DFT results

## IrCo3 (space group P-6m2), +2% biaxial strain in the (0001) plane
DFT (LDA) results
total magnetic moment per atom: 1.14 μB per atom

## DyAlO<sub>3</sub> (space group No. 167)
DFT-PBE results
total magnetic moment per atom: 1.00 μB per atom

## CoCl2, sheet
DFT-PBEsol results
total magnetic moment per atom: 1.00 μB per atom

## CoSe (space group P63/mmc)
DFT-PBE results
remark: doubtful
total magnetic moment per atom: 0.09 μB per atom

## MnHfO<sub>3</sub> (space group No. 62)
DFT-r2SCAN results
total magnetic moment per atom: 0.00 μB per atom

## TiCrO<sub>2</sub>Br<sub>2</sub> (space group No. 25)
vdW-DF-cx+U results
total magnetic moment per atom: 0.67 μB per atom

## Ru<sub>2</sub>FeSn (space group No. 225)
AM05 results
total magnetic moment per atom: 1.01 μB per atom
expt.: saturation moment per atom 0.825 μB (Heusler, 77 K, in a field of 7 kOe)

## YMnGa (space group P4/nmm)
DFT-PBE results
total magnetic moment per atom: 0.78 μB per atom

## V<sub>3</sub>S<sub>4</sub> (space group No. 12)
PBE+rVV10L results
total magnetic moment per atom: 0.27 μB per atom

## Ru<sub>5</sub>Cu<sub>3</sub> (space group No. 229), at a pressure of 8 GPa
DFT-PBE results
total magnetic moment per atom: 0.38 μB per atom

## BaSrRu<sub>2</sub>O<sub>6</sub> (space group No. 123)
DFT-PBEsol results
remark: doubtful
total magnetic moment per atom: 0.35 μB per atom

## K2CuCl4 (space group P4/mmm), on the lattice of K2PdCl4
DFT-HSE06 results
total magnetic moment per atom: 0.14 μB per atom

## Mg<sub>8</sub>Ni<sub>3</sub>In (space group No. 165)
DFT-PBE results
total magnetic moment per atom: 0.00 μB per atom

## CdI2-type FeBr<sub>2</sub>, +0.5% [11-20] uniaxial strain
DFT (LDA) results
total magnetic moment per atom: 1.33 μB per atom
expt.: unstrained FeBr2 (P-3m1): saturation moment per atom 1.416 μB (in a saturating field, 4.2 K, magnetization above the metamagnetic transition at 3.15 T)

## rock-salt TbN
revTPSS results
total magnetic moment per atom: 3.04 μB per atom
expt.: saturation moment per atom 3.15 μB (0 K)

## CdFeBr<sub>4</sub>, 2D slab, lattice parameters set to MnFeBr<sub>4</sub> values
DFT-r2SCAN results
total magnetic moment per atom: 0.67 μB per atom

## AgCoF6Zn (space group P-31c)
PBE+U results
total magnetic moment per atom: 0.44 μB per atom

## Y<sub>10</sub>NiCd<sub>3</sub> (space group No. 194)
DFT-PBE results
total magnetic moment per atom: 0.00 μB per atom

## FePtPd<sub>3</sub>Ni<sub>3</sub> (space group No. 115), +2.25% shear deformation between [001] and [100]
DFT-PBE results
total magnetic moment per atom: 0.80 μB per atom

## Cr<sub>3</sub>Si (space group No. 225)
DFT-PBE results
remark: doubtful
total magnetic moment per atom: 0.47 μB per atom

## L10 NiFe (space group No. 123), +1.5% equibiaxial strain in (100)
WC results
total magnetic moment per atom: 1.57 μB per atom
expt.: unstrained Fe0.5Ni0.5 (alloy, Fm-3m): saturation moment per atom 1.65 μB (magnetisation)

## ScNiZn<sub>2</sub> (space group No. 225), lattice parameters set to TiNiZn<sub>2</sub> values
DFT-r2SCAN results
total magnetic moment per atom: 0.00 μB per atom

## V<sub>6</sub>O<sub>7</sub>F<sub>5</sub> (space group No. 38), Amm2 ordering, 62% unlike pairs
DFT-HSE06 results
total magnetic moment per atom: 0.61 μB per atom

## Co2Cu3 (space group R-3m)
revTPSS results
total magnetic moment per atom: 0.65 μB per atom